First-principles data

NiAsP(010) (#29), t$_{film}$ = 11.1 Å / PBEsol / mean nearest-neighbour (NN) spacing: 2.233 Å / z$_{max}$ − z$_{min}$ of the slab's atomic positions: 9.149 Å / shortest nearest-neighbor distance: 2.177 Å
ZnSiN$_2$ (#160), neutral O interstitial, 28-atom host supercell, chemical potentials taken from the elemental phases / PBE (remark: doubtful: it includes the strain energy of another functional's geometry) / ΔE$_f$: 0.22 eV
TaGeSi (P3212) / PBE / electronic density of states near the Fermi level (within about 0.2 eV): 0.351 states/eV per atom
ordered Mg$_{0.75}$Cd$_{0.25}$(111) (#221), t$_{film}$ = 10.0 Å / LDA / mean nearest-neighbour (NN) spacing: 3.052 Å / z$_{max}$ − z$_{min}$ of the slab's atomic positions: 7.786 Å / shortest nearest-neighbor distance: 3.049 Å
Al4As3P (P-43m) / MACE-MPA-0+D3(BJ) (machine-learned potential) / E$_f$: -0.46 eV atom⁻¹
1T-PtTe$_2$, Te-site Bi, substitution level 1/18 / rSCAN (remark: doubtful: it includes the strain energy of another functional's geometry) / ΔE$_{sub}$: 0.00 eV
stishovite (SiO2) (P42/mnm), (100) surface, 12.7 Å film / PBE+D3 / computed smallest valence-to-conduction band gap at the same k-point: 4.610 eV; vs experiment: bulk SiO2 (P42/mnm): optical gap = 8.75 eV (single crystal, 290 K, optical absorption threshold)
arsenopyrite-type FeSbS(010), t$_{film}$ = 8.8 Å / PBE (remark: doubtful: it includes the strain energy of another functional's geometry) / surface energy σ: 0.88 J/m^2
ordered TlCl$_{0.5}$Br$_{0.5}$ (#166) / PBEsol (remark: doubtful) / m$_e$*: 0.30 m₀
Mo, neutral lattice vacancy, simulation box of 54 atoms / PBEsol / avg. 1NN radial relaxation around the defect (+ outward, − inward): -0.020 Å / maximum host-atom displacement: 0.029 Å
indium aluminum oxide (InAlO$_3$) (#161) / PBE+D3 (remark: doubtful) / hole eff. mass (directional harmonic avg.): 2.752 m₀
hafnium titanium nitride (HfTi$_2$N$_3$) (#164) / vdW-DF / electronic density of states near the Fermi level (within about 0.2 eV): 0.352 states/eV per atom